Calculated properties

cesium strontium iodide (space group Cmcm) by r2SCAN+rVV10 => highest vibration at Γ, without the longitudinal shift 137 cm⁻¹, scattering efficiency of the strongest Raman line between 120 and 400 cm⁻¹ 0.0 10⁻⁹ per cm and steradian, scattering efficiency of all the Raman lines between 120 and 400 cm⁻¹, longitudinal ones aside 0.0 10⁻⁹ per cm and steradian
YInSe2 (space group R-3m) by HSE06 hybrid DFT => calculated least direct gap 2.06 eV
BiSbAs (space group P3m1) by r2SCAN+rVV10 => magnetic moment 0.0 μB per atom
RbAsS2 (space group Cc) by r2SCAN meta-GGA => density 2.88 g/cm³, energy above competing phases 32 meV/atom, cohesive energy 3.12 eV/atom
calcium tin oxide (space group Imma) by r2SCAN meta-GGA => density 5.49 g/cm³, cohesive energy 5.24 eV/atom; vs measured: CaSnO3 (perovskite type, Pnma): density 5.572 g/cm³ (X-ray cell volume)
NaPbOBr (space group P4/nmm) by r2SCAN+rVV10 => density 5.72 g/cm³, cohesive energy 3.63 eV/atom
BiMg3Br3 (space group Pm-3m) by HSE06 hybrid DFT => calculated least direct gap 1.72 eV
hemimorphite (Zn4Si2O7(OH)2·H2O) by r2SCAN meta-GGA => formation energy -1.9 eV per atom; vs measured: formation enthalpy -3865 kJ/mol for Zn4Si2H4O10, or -2.003 eV/atom (298.15 K, melt solution calorimetry)
ThMg2C2 (space group P-3m1) by r2SCAN+rVV10 => formation energy -0.1 eV per atom
aluminum thiophosphate (space group P222) by r2SCAN meta-GGA => density-of-states mass of the electrons 4.20 mₑ, electron mass in the lightest direction in r2SCAN 1.30 mₑ, electron mass in the heaviest direction 4.58 mₑ, electrons' distance to the next band at their edge 0.22 eV, density-of-states mass of the holes 1.87 mₑ, hole mass in the lightest direction 1.17 mₑ
RbPd4Si4 (space group I4/m) by r2SCAN meta-GGA => width of the hyperbolic range of photon energy 0.00 eV, chroma C* 3, lightness L* 74, redness a* 0.00, yellowness b* -3, least plasma energy over polarisations 3.12 eV
KSn2Ta3O10 (space group P4/mmm) by r2SCAN meta-GGA => formation energy -2.5 eV per atom
dipotassium oxide (space group P-62m) by HSE06+D3 => calculated band gap 3.8 eV
LiRh2Sb (space group Fm-3m), element: Sb by r2SCAN, harmonic => lowest optical phonon at Γ (negative if imaginary) by r2SCAN 167 cm⁻¹, highest phonon at Γ without the LO shift by r2SCAN 386 cm⁻¹, lowest phonon among the waves that double the cell (negative if imaginary) by r2SCAN 96 cm⁻¹, most imaginary phonon (negative, or 0 if there is none) by r2SCAN 0 cm⁻¹, top of the phonon spectrum by r2SCAN 394 cm⁻¹, mean phonon frequency by r2SCAN 211 cm⁻¹
AgMgF3 (space group R-3) by evGW0 from PBE => least direct gap by evGW0 5.78 eV
AgAlCl4 (space group Pmn21) by r2SCAN+rVV10 => volume 25 Å³ per atom
CoPdTe4 (space group C2/m) by r2SCAN+rVV10 => magnetic moment 0.0 μB per atom
SrRh2Bi2 (space group I4/mmm) by r2SCAN meta-GGA => density 9.40 g/cm³, energy above competing phases 60 meV/atom, cohesive energy 3.87 eV/atom, states at Fermi level 0.63 per eV per atom
LaBiWO6 (space group Pc) by r2SCAN with spin-orbit coupling => spin splitting at the valence edge in r2SCAN 17 meV, spin splitting at the conduction edge in r2SCAN 154 meV, Rashba coefficient of the conduction edge in r2SCAN 0.62 eV Å, share of the conduction edge's spins on one axis in r2SCAN 100 %, overall share of the conduction edge's spins on one axis in r2SCAN 100 %
Au4Si (space group I-42m) by r2SCAN meta-GGA => density 15.03 g/cm³, energy above competing phases -15 meV/atom, cohesive energy 3.69 eV/atom, states at Fermi level 0.10 per eV per atom
RbNa2Ag3As2 (space group R-3m) by r2SCAN+rVV10 with independent particles and r2SCAN+rVV10's gap => electronic permittivity by independent particles 11.06, spread of the onset of absorption between polarisations 1.12 eV
Mg3Zn (space group I4/mmm) by r2SCAN meta-GGA => density 2.88 g/cm³, cohesive energy 1.65 eV/atom, states at Fermi level 0.345 per eV per atom; vs measured: Mg3Zn (amorphous): density 2.65 g/cm³ (metallic glass)
CsLi2YF6 (space group Fm-3m) by HSE06, of the electrons alone, at long wavelengths => birefringence 0.000, refractive index 1.620
Mo3Ru2Rh4B6 (space group P1) by r2SCAN meta-GGA => formation energy -0.3 eV per atom